Mg3Sb2 [P-3m1], -0.5% uniaxial strain along [11-20] by HSE06@PBE -> calculated band gap 0.53 eV; vs lab value: unstrained Mg3Sb2 (hexagonal, P-3m1): band gap = 0.82 eV
tetragonal TlInSe2 [I4/mcm] by GGA-PBEsol -> bulk modulus 30 GPa
3C-carborundum, at 10 GPa by GGA-PBEsol -> lattice constant a 4.296 Å, density 3.358 g/cm³, mean distance to the nearest neighbour 1.860 Å, shortest distance from Si to its first shell of neighbours 1.860 Å, longest distance from Si to its first shell of neighbours 1.860 Å, change in volume -4.089 %; vs lab value: SiC (cubic, F-43m) at ambient pressure: a = 4.348 Å, density = 3.2 g/cm³ (298 K)
Au2RhSc3 [#164] by GGA-PBEsol -> density 9.672 g/cm³, mean distance to the nearest neighbour 2.799 Å, lattice constant a 4.649 Å, lattice constant c 5.795 Å, mean distance from Rh to its 8 nearest neighbours 2.862 Å, mean distance from Au to its 8 nearest neighbours 2.866 Å
rock-salt calcium monosulfide, +2.4% biaxial strain in the (001) plane, other dimensions held by PBE+D3(BJ) -> energy relative to the unstrained cell 11.42 meV/atom, mean in-plane stress, positive in tension 3.395 GPa
fluorite-type cobalt disilicide [#225], +1.5% uniaxial strain along [001] by r²SCAN -> lowest optical phonon at the zone centre (negative if imaginary) 323.2 cm⁻¹, resistivity from phonons at 300 K (in the basal plane) 9.273 μΩ cm, resistivity from phonons at 300 K (along c) 8.825 μΩ cm, electron-phonon coupling constant λ 0.390, electrons' mean free path at 300 K 10.90 nm; vs lab value: unstrained CoSi2 (fluorite, Fm-3m): resistivity = 15 μΩ cm (298 K, approximate)
defect chalcopyrite zinc aluminum selenide, on the lattice of CdAl2Se4 by HSE06@PBE -> calculated band gap 2.86 eV; vs lab value: ZnAl2Se4 (I-4): band gap = 3.52 eV (at 13 K, by optical spectroscopy, on a single crystal)
AlGaO3 [#160] by PBE+D3(BJ) -> lattice constant a 3.019 Å, lattice constant c 19.75 Å, density 4.623 g/cm³, mean distance to the nearest neighbour 1.859 Å, shortest distance from Ga to its first shell of neighbours 1.840 Å, longest distance from Ga to its first shell of neighbours 1.840 Å